| Formula | Space group | System | Functional | Remark | Result | measured |
|---|---|---|---|---|---|---|
| (001)-oriented beta-RuP4 surface | - | film 11.7 angstroms in thickness | PBE0@PBE | doubtful: the step to a band edge, which was taken from another method's bands, may not hold here | computed bandgap energy 1.58 eV | bulk RuP4 (h, triclinic, P-1): band gap 0.64 eV (powder, 400 to 550 K, thermal gap, twice the resistivity activation energy, resistivity vs temperature) |
| (100)-oriented Al2InPAs2 surface | I-4m2 | film 10.1 angstroms in thickness | PBEsol | - | computed lowest direct bandgap 1.105 eV | - |
| (11-20)-oriented AlInPSb surface | R3m | film 8.6 angstroms in thickness | r2SCAN | - | avg. NN distance rNN 2.467 Å; vertical distance between the film's topmost and bottommost nuclei 7.226 Å; shortest interatomic distance 2.308 Å | - |
| (11-20)-oriented CuPt-ordered GaP0.5As0.5 surface | R3m | film 5.9 angstroms in thickness | PBEsol+D3 | - | computed bandgap energy 0.20 eV | bulk GaP0.5As0.5 (alloy, F-43m): band gap 2.05 eV |
| (11-20)-oriented AlGa3As3Sb surface | P3m1 | film 6.2 angstroms in thickness | PBE+D4 | - | ionization energy 5.01 eV | - |
| (110)-oriented rocksalt HfC surface | Fm-3m | film 19.4 angstroms in thickness | PBE | - | workfunction 3.53 eV | HfC (Fm-3m): work function 3.4 eV |
| ilmenite CdSnO3 | R-3 | - | PBEsol | - | average electron effective mass 0.16 m0 | - |
| 10H-PbI2 | - | - | PET-OMat-S+D3(BJ) (machine-learned potential) | - | V/N 41.8 Å³ per atom | PbI2 (R-3m): volume 41.84 Å³/atom (diffraction) |
| SnZrS4 | C2/m | nanosheet, 3 ML | LDA | - | cleavage energy Ecl 0.27 J m-2 | - |
| InGaSe2 | C2/m | sheet, 4 layers | PBE+D3(BJ) | - | avg. NN distance rNN 2.581 Å; thickness excluding van der Waals radii 17.22 Å; mean layer spacing 4.621 Å | - |
| β-GaS | P63/mmc | - | PBE0@PBE | - | computed lowest direct bandgap 3.267 eV | smallest direct gap 3.05 eV (hexagonal) |
| smithsonite (ZnCO3) | - | - | PBEsol | - | V/N 9.3 Å³ per atom | volume 9.39 Å³/atom (diffraction) |
| InBP2 | P3m1 | - | PBE | - | electronic DOS in a window of about ±0.2 eV centered on the Fermi energy 0.120 states/eV per atom | - |
| C | I41/amd | V_C^×, biaxial ε∥ = -1% on (001), 32 atoms/cell | PBEsol | - | computed max. energy gap near EF 1.755 eV; computed electronic gap between occupied and empty levels 0.000 eV | C (diamond, Fd-3m): band gap 5.45 eV (undoped) |
| InSe | R3m | nanosheet, 3 ML | PBEsol+D3 | - | ionization energy 5.46 eV | - |
| GaLiCs2F6 | P-3m1 | V_Cs^×, 30-atom cell, μi = μi(pure element) | SevenNet-l3i5+D3(BJ) (machine-learned potential) | - | E_f 5.15 eV | - |
| (010)-oriented ZnCdCa surface | Ima2 | film 16.0 angstroms in thickness | PBE | - | workfunction 2.87 eV | - |
| VHfO4 | Cmmm | Ta_Hf, 1 in every 4 substituted | PBEsol | doubtful | electronic DOS in a window of about ±0.4 eV centered on the Fermi energy 0.462 states/eV per atom; spin polarisation near the Fermi level 99.72 % | - |
| (11-20)-oriented ordered PbS0.5Se0.5 surface | R-3m | film 8.6 angstroms in thickness | HSE06@PBE | - | computed lowest direct bandgap 1.885 eV | bulk PbS0.5Se0.5 (alloy, Fm-3m): band gap 0.33 eV (300 K) |
| (110)-oriented Co surface | Fm-3m | film 10.0 angstroms in thickness | EAM (force field) | - | surface energy γ 2.59 J m-2 | Co (Fm-3m): mean surface energy 2.282 J/m² (high temperature, near melting point) |
| (010)-oriented Zr4CN3 surface | C2/m | film 6.5 angstroms in thickness | r2SCAN | doubtful: it includes the strain energy of another functional's geometry | surface energy γ 3.05 J m-2 | - |
| CoCu | P-6m2 | (11-20) surface, 6.1 Å film | PBEsol | - | surface energy γ 2.30 J m-2 | - |
| MgSrC2O6 | Pmc21 | - | PBE | - | harmonic average of the effective mass of holes over crystal directions 2.520 m0; Hill shear modulus 24.16 GPa; aggregate Young's modulus Y (VRH) 64.42 GPa; maximum zone-centre vibrational frequency of the computational cell 1576 cm⁻¹; Poisson's ratio (Hill) 0.334; polycrystalline longitudinal sound velocity 5.415 km s⁻¹ | - |
| VNb3O8 | Immm | - | SevenNet-0 (machine-learned potential) | - | Hill shear modulus 53.42 GPa; aggregate Young's modulus Y (VRH) 144.9 GPa; maximum zone-centre vibrational frequency of the computational cell 598.5 cm⁻¹; Poisson's ratio (Hill) 0.356; polycrystalline longitudinal sound velocity 6.786 km s⁻¹; speed of sound (shear waves, polycrystal) 3.205 km s⁻¹ | - |
| (100)-oriented V3B2 surface | P4/mbm | film 8.5 angstroms in thickness | PET-OMAD-S (machine-learned potential) | - | surface energy γ 3.95 J m-2 | - |
| CdKCl3 | Pm-3m | - | PBEsol | - | lattice constant a 5.158 Å; ρ_calc 3.121 g/cm3; avg. NN distance rNN 2.792 Å; mean separation ⟨d⟩ between potassium and its 12 closest neighbors 3.647 Å | CdKCl3 (E24, Pnma): density 3.33 g/cm³ |
| (110)-oriented NiNbSi surface | F-43m | film 3.9 angstroms in thickness | LDA | - | computed bandgap energy 0.00 eV | - |
| L10 NiFe | P4/mmm | - | PBEsol | - | lattice constant a 2.467 Å; c-axis lattice parameter 3.534 Å; ρ_calc 8.844 g/cm3; avg. NN distance rNN 2.467 Å; shortest interatomic distance 2.467 Å | a = 2.533, c = 3.582 Å (tetrataenite, X-ray diffraction); NiFe (tetrataenite, P4/mmm): density 8.28 g/cm³ |
| SnGe3 | R3m | - | PBEsol | - | V/N 25.8 Å³ per atom | - |
| Na2FBr | R-3m | neutral Na interstitial, 52-atom cell, from the pure elements | PBE | doubtful: it includes the strain energy of another functional's geometry | E_f 2.46 eV | - |
| ScAlN2 | R-3m | (11-20) surface, 4.5 Å film | WC | - | ionization energy 3.44 eV | - |
| Sn2Ge6S3Se5 | Pm | - | LDA | - | formation energy per atom -0.29 eV per atom | - |